Calculated properties

crystal, symmetry, system, theory, remark, cell volume per atom [A^3/atom], lab value
LaScO2, "R-3m, #166", -, DFT (PBEsol), -, 19.0, -
Ta2Nb2CN, P3m1, +1% biaxial strain in the (11-20) plane, AM05, -, 13.6, -
chalcopyrite AgGaSe2, -, -, DFT (PBEsol), -, 24.3, volume = 24.42 Å³/atom (diffraction)
2H-WS2, "P63/mmc, #194", -, rev-vdW-DF2, -, 18.1, volume = 17.68 Å³/atom (diffraction)
TbRu2B2, "I4/mmm, #139", -1% uniaxial deformation along [110], PET-OMat-S (machine-learned potential), -, 14.8, -
TiMo7, "P4/mmm, #123", (001)-plane biaxial strain: -3%, DFT (r2SCAN), -, 15.0, -
HfTiAg, "P4/nmm, #129", -, hybrid DFT (HSE06), -, 18.9, -
ordered Mg0.5Zn0.5O, "C2/m, #12", P = 2.5 GPa, DFT (r2SCAN), -, 9.4, -
In2Te, "C2/m, #12", -, DFT (r2SCAN), doubtful, 30.8, -
Tl3SbSe3, "R3m, #160", -, PET-OMAD-S (machine-learned potential), -, 28.8, -
BaMgO2, "P4/nmm, #129", -, MACE-MPA-0+D3(BJ) (machine-learned potential), -, 15.3, -
TaNb2W2Ru, "Cmmm, #65", -, DFT (PBEsol), -, 16.1, -
Rh6CuNiAl4, "I4/mmm, #139", -, hybrid DFT (HSE06), -, 13.0, -
Ge3Si6C, Cm, +3% uniaxial strain along [001], MACE-MPA-0 (machine-learned potential), -, 19.3, -
La2Zn3, "P-3m1, #164", -, vdW-DF-cx, -, 22.5, -
ScAuAg2, I4/mmm, -, hybrid DFT (HSE06), -, 18.1, -